Ni₅Co₂Sn (I4/mmm, tetragonal), at 10 GPa
functional: HSE03
D(E) averaged from about 0.2 eV below to about 0.2 eV above E_F: 0.391 states/eV per atom
spin polarisation near the Fermi level: -38.07 %
maximum spin magnetic moment on a single atom: 2.215 μ_B

CrIr₃ (Pm3̄m, cubic)
functional: DFT (PBEsol)
D(E) averaged from about 0.2 eV below to about 0.2 eV above E_F: 0.704 states/eV per atom
Fermi velocity averaged over the Fermi surface: 5.863 10⁵ m/s
spin polarisation near the Fermi level: 40.30 %
maximum spin magnetic moment on a single atom: 1.600 μ_B

Hf₂V₂C₃N (R3̄m, rhombohedral)
functional: r2SCAN+SOC
cell volume per atom: 10.5 Å^3/atom

C16H4Cl4N4 (P-1)
functional: r2SCAN+D3(BJ)
remark: doubtful
conduction-band effective mass: 4.15 mₑ

TiCo₆Ge₆ (P6/mmm, hexagonal), -2% strain applied along the [112̄0] axis
functional: DFT (r2SCAN)
strain averaged over the two transverse directions: 0.439 %

CuSnPAs (I212121)
functional: PET-OMat-S (machine-learned potential)
lowest zone-centre optic mode frequency (negative when imaginary): 71.03 cm⁻¹

BaAg₂AlTe₄ (I4̄2m, tetragonal)
functional: PET-MAD-S 1.6 (machine-learned potential)
lowest zone-centre optic mode frequency (negative when imaginary): 34.48 cm⁻¹

TiRu₂MoN₄ (P3̄m1, trigonal), at 12 GPa
functional: DFT (r2SCAN)
relative change in volume ΔV/V_0: -3.678 %

WBO4 (I-4)
functional: WC
formation energy: -1.95 eV per atom

ordered FeSn₀.₈Si₀.₂ (P4/mmm, tetragonal)
functional: PET-OMat-S (machine-learned potential)
remark: without LO-TO splitting
highest-frequency Γ mode without LO–TO splitting: 300 cm⁻¹

Sc₃CuPd (P2/m, monoclinic)
functional: hybrid DFT (HSE06)
cell volume per atom: 20.4 Å^3/atom

neon (Ne) (Im3̄m, cubic), (001) plane strained biaxially by +3%, remaining dimensions unchanged
functional: rVV10
remark: doubtful: two programs disagree under rVV10
reciprocal of the direction-averaged inverse hole effective mass: 5.426 mₑ
strain energy per atom: -1.877 meV atom⁻¹

Ag₄Hg₂SiGeSe₄Te₄ (C2, monoclinic)
functional: M06-2X
theoretical minimum direct band gap: 3.492 eV

C₇H₃ClN₂O₂ (P1̄, triclinic), +0.75% isotropic strain within the (001) plane
functional: r2SCAN+rVV10
reciprocal of the direction-averaged inverse hole effective mass: 2.954 mₑ
strain energy per atom: 0.067 meV atom⁻¹
average in-plane stress (σ_xx + σ_yy)/2 (tensile > 0): 0.139 GPa

PrBr3 (Cmcm)
functional: rev-vdW-DF2
calculated density: 5.315 g/cm^3
mean nearest-neighbor separation: 2.968 Å
cell length a: 4.126 Å
b: 12.57 Å
lattice constant c: 9.167 Å
mean bond length between the Pr site and its 8 nearest neighbours: 3.027 Å
experiment: PrBr3 (P63/m): density = 5.26 g/cm³

Ga₇AlTe₂Se₆ (P3m1, trigonal), at 4 GPa
functional: HSE06+D3
theoretical minimum direct band gap: 1.657 eV

phi-AgIn2 (I4/mcm), +0.5% uniaxial strain along [110]
functional: DFT (PBEsol)
D(E) averaged from about 0.2 eV below to about 0.2 eV above E_F: 0.392 states/eV per atom

C₅₆H₆₂Si₂ (P1̄, triclinic)
functional: PET-OMat-S+D3(BJ) (machine-learned potential)
remark: doubtful: the cell isn't fully relaxed
cell volume per atom: 8.9 Å^3/atom
experiment: volume = 9.25 Å³/atom (100 K, diffraction)

Ge6SnSe8 (R-3), +2.4% shear strain between [1-100] and [0001]
functional: r2SCAN+rVV10
strain energy per atom: 0.279 meV atom⁻¹
stress in shear: 0.146 GPa

Mg₆Rh₂Pt (P3̄m1, trigonal), +2% isotropic strain within the (0001) plane
functional: DFT (r2SCAN)
D(E) averaged from about 0.2 eV below to about 0.2 eV above E_F: 0.275 states/eV per atom
strain energy per atom: 7.947 meV atom⁻¹
average in-plane stress (σ_xx + σ_yy)/2 (tensile > 0): 3.793 GPa

NpRu2Si2 (I4/mmm)
functional: DFT (r2SCAN)
D(E) averaged from about 0.2 eV below to about 0.2 eV above E_F: 0.474 states/eV per atom
spin polarisation near the Fermi level: 15.11 %
maximum spin magnetic moment on a single atom: 3.638 μ_B
experiment: ordered moment = 1.5 μB (for Np)

In₅GaP₆ (C2/m, monoclinic)
functional: PET-MAD-S 1.6 (machine-learned potential)
lowest zone-centre optic mode frequency (negative when imaginary): -151.4 cm⁻¹

Cs2TeO2F4 (I4/mmm)
functional: hybrid DFT (HSE06)
theoretical electronic band gap: 5.31 eV

Li₂Ba₂SbBi (P6̄m2, hexagonal), shear strain of +1.5% between the [0001] and [112̄0] directions
functional: PET-MAD-S 1.6 (machine-learned potential)
strain energy per atom: 0.530 meV atom⁻¹
stress in shear: 0.350 GPa

IrZn2Cu4 (R3m)
functional: PET-OMat-S (machine-learned potential)
incompressibility: 137 GPa

Ti₂Ge (I4/mcm, tetragonal)
functional: PET-OMat-S (machine-learned potential)
formation energy: -0.56 eV per atom

MgS (P63mc), started as P63mc
functional: PET-OMAD-S (machine-learned potential)
incompressibility: 56 GPa
experiment: MgS (Fm-3m): bulk modulus = 78.9 GPa

Sc3CoMn2 (P4/mmm)
functional: DFT (PBEsol)
formation energy: -0.02 eV per atom

Pt₂AuTe₆ (P3̄1m, trigonal)
functional: DFT (PBEsol)
elastic constant C33: 81.80 GPa
elastic constant C44: 41.40 GPa
ν_H: 0.283
polycrystalline longitudinal elastic wave velocity v_l: 3.445 km s⁻¹
transverse sound velocity v_t of the polycrystalline aggregate: 1.895 km s⁻¹
Debye temperature Θ_D from the average sound velocity: 216.2 K

CaAgTeI (R3̄m, rhombohedral)
functional: PET-MAD-S 1.6+D3(BJ) (machine-learned potential)
formation energy: -1.30 eV per atom

MgSr (Pm3̄m, cubic)
functional: HSE12+SOC
incompressibility: 20 GPa

Hg5CdS3Se3 (P3m1)
functional: PET-OMat-S (machine-learned potential)
cell volume per atom: 28.8 Å^3/atom